According to r²SCAN, Hf3Ge2 (P4/mbm) has a lattice constant a of 7.104 Å, a lattice constant c of 3.697 Å, a density of 12.12 g/cm³ and a mean distance to the nearest neighbour of 2.698 Å. In experiments on Hf3Ge2 (P4/mbm), a = 7.06, c = 3.72 Å (U3Si2 type).
At the PBE level, LaCsS2 (R-3m) shows a lattice constant a of 4.351 Å, a lattice constant c of 24.20 Å, a density of 4.217 g/cm³, a mean distance to the nearest neighbour of 3.088 Å, a shortest distance from La to its first shell of neighbours of 2.930 Å and a longest distance from La to its first shell of neighbours of 2.930 Å. Experiment gives it a = 4.303, c = 24.088 Å.
According to PBEsol, W3Ta2 (Fmmm) has a lattice constant a of 3.188 Å, a lattice constant b of 4.554 Å, a lattice constant c of 22.52 Å, a density of 18.56 g/cm³, a mean distance to the nearest neighbour of 2.741 Å and a shortest distance from Ta to its first shell of neighbours of 2.771 Å.
According to PBE, Fe4Nd7B9 (C2/m) has a lattice constant a of 12.34 Å, a lattice constant b of 5.301 Å, a lattice constant c of 12.11 Å and a β of the conventional cell of 114.8 °.